Computed values

Formula & Space group & Theory & Remark & Result & measured \\
\hline
hübnerite (MnWO4) & - & PBEsol, at 300 K with vibrations, on the crystal relaxed again in that & - & volume 11.2 Å3/atom & volume 11.50 Å³/atom (diffraction) \\
Co2MnGe & Fm-3m & GGA-PBEsol & - & volume 11.3 Å3/atom & - \\
L10 MnPt & - & PBE+D3 & in its own antiferromagnetic order & net magnetization 0.00 μB/atom & - \\
monoclinic Rb$_{5}$Li$_{6}$B$_{11}$O$_{22}$ & C2, No. 5 & GGA-PBEsol & - & a 11.663 angstrom; b-axis length 7.138 angstrom; lattice constant c 13.759 angstrom; unit cell parameter beta 107.43 ° & - \\